trigonal lithium titanium nitride (Li2TiN2) in P-3m1, #164, uniaxially strained by +2.4% along [1-100], zero transverse strain
functional: LDA+U
calculated Eg (direct): 1.728 eV

Ba3Lu4O9 in R3, +0.75% uniaxial strain along [1-100]
functional: r²SCAN
calculated Eg (direct): 3.938 eV
experimental value: unstrained Ba3Lu4O9 (R3): band gap = 5.64 eV (powder, diffuse reflectance)

monoclinic potassium lanthanum titanium oxide (KLaTi2O6) in C2/m, #12
functional: LDA
calculated Eg (direct): 3.422 eV

Rb2HgBr3Cl in Cm
functional: HSE
calculated Eg (direct): 3.549 eV

3R-WSe2 in R3m, +1% biaxial strain in the (0001) plane
functional: RS-DDH
calculated Eg (direct): 1.866 eV
experimental value: unstrained WSe2 (P63/mmc): smallest direct gap = 1.62 eV (300 K, piezoreflectance)

tetragonal potassium sodium cadmium sulfide (KNaCdS2) in I-4m2, #119
functional: HSE
calculated Eg (direct): 2.448 eV
hole effective mass (harmonic mean over directions): 0.868 m0

tetragonal Al5P4Sb in I-4, #82
functional: PBEsol0
calculated Eg (direct): 2.915 eV

orthorhombic Li2PbGeSe2S2 in Fmm2, #42
functional: GW (G₀W₀@PBEsol)
calculated Eg (direct): 2.514 eV

trigonal scandium indium nitride (ScInN2) in P3m1, #156, -4.5% axial strain in the [1-100] direction
functional: HSE
calculated Eg (direct): 2.291 eV

tetragonal Ga3NP2 in I-4m2, #119, -2% axial strain in the [001] direction
functional: revPBE0
calculated Eg (direct): 1.940 eV

rhombohedral YCd2PO6 in R-3, #148
functional: GGA-PBEsol
calculated Eg (direct): 2.026 eV

Sr2PbS4 in P21/m, on the lattice of Sr2GeS4
functional: HSE
calculated Eg (direct): 1.978 eV

Y3Sc2Ga2N7 in R-3m
functional: PBE0
calculated Eg (direct): 2.712 eV

orthorhombic BSF in Amm2, #38
functional: HSE06+D3
calculated Eg (direct): 4.067 eV

KHF in C2/m
functional: PBEsol+D4
calculated Eg (direct): 6.391 eV

monoclinic Au2N2C2SO in Pm, #6, +3% (001) biaxial strain
functional: HSE06+D3
calculated Eg (direct): 3.418 eV

CsRbCa2As2 in P4mm
functional: RS-DDH
calculated Eg (direct): 2.457 eV

rhombohedral cadmium zinc selenide (CdZnSe2) in R3m, #160
functional: GGA-PBEsol
calculated Eg (direct): 0.605 eV
experimental value: CdZnSe2 (alloy, F-43m): band gap = 2.1 eV (experimental value quoted from Adachi's 2009 compilation)

tetragonal GeSi4C5 in I-4, #82, lattice fixed to that of SnSi4C5
functional: HSE
calculated Eg (direct): 2.980 eV

monoclinic lithium technetium chloride (LiTcCl6) in C2/m, #12
functional: HSE
remark: doubtful
calculated Eg (direct): 0.802 eV

LiZn2ScSe4 in I-42m, at 1 GPa
functional: PBEsol0
calculated Eg (direct): 3.964 eV

Cd5ZnS5Se in P3m1
functional: GW (G₀W₀@r2SCAN)
calculated Eg (direct): 2.244 eV

Pb5SnTe6 in C2/m
functional: B3LYP
calculated Eg (direct): 1.439 eV

hexagonal silver aluminum sulfide (AgAlS2) in P6_3/mmc, #194
functional: GW (G₀W₀@LDA)
calculated Eg (direct): 3.045 eV
experimental value: AgAlS2 (chalcopyrite, I-42d): band gap = 3.13 eV